* In6SbAs2P3 [P31m]: PET-MAD-S 1.6 (machine-learned potential) volume 28.0 Å³/atom
* hafnium zirconium molybdenum carbide (HfZrMo2C4) [#12], -2.4% (001) biaxial strain: PBEsol volume 10.8 Å³/atom
* ordered Ge1.5Si0.5C [#156], at p = 2 GPa: LDA volume 14.1 Å³/atom
* Nb2RuIrO8 [Cmmm], +1.5% uniaxial strain along [010]: SevenNet-0 (machine-learned potential) volume 11.7 Å³/atom
* Ga2SbBi [P4mm]: PBE+D3(BJ) volume 24.9 Å³/atom
* ReSnS2Se2 [#156], at p = 1.5 GPa: LDA volume 19.9 Å³/atom
* magnesium indium aluminum oxide (Mg2InAl3O8) [#8]: SevenNet-0 (machine-learned potential) volume 10.8 Å³/atom
* BP [R-3m]: PET-OMat-S (machine-learned potential) volume 11.8 Å³/atom; vs observed: BP (F-43m): volume 11.77 Å³/atom (diffraction)
* europium strontium oxide (EuSrO2) [#10]: PBE volume 16.9 Å³/atom
* ordered Na0.5Li0.5S [#194], -1.5% (0001) biaxial strain: revTPSS volume 19.2 Å³/atom
* Hf2GeO6 [#71]: SevenNet-l3i5 (machine-learned potential) volume 10.5 Å³/atom
* tetragonal LaOF [#129]: PBE volume 16.4 Å³/atom; vs observed: volume 16.32 Å³/atom (diffraction)
* strontium aluminum silicide (SrAl2Si2) [#164], at p = 2 GPa: r2SCAN volume 21.9 Å³/atom
* Cu4PdNiSn2 intermetallic [#25], -2% (001) biaxial strain: r2SCAN volume 13.9 Å³/atom
* vanadium nitride (VN) [#194], +1% (0001) biaxial strain: PBE volume 8.7 Å³/atom; vs observed: unstrained VN (Fm-3m): volume 8.82 Å³/atom (293 K, diffraction)
* AlB3N4 [#25]: GFN1-xTB (tight binding) (remark: doubtful: it relaxed to a cell whose proportions differ from the given one's by over 8%) volume 11.5 Å³/atom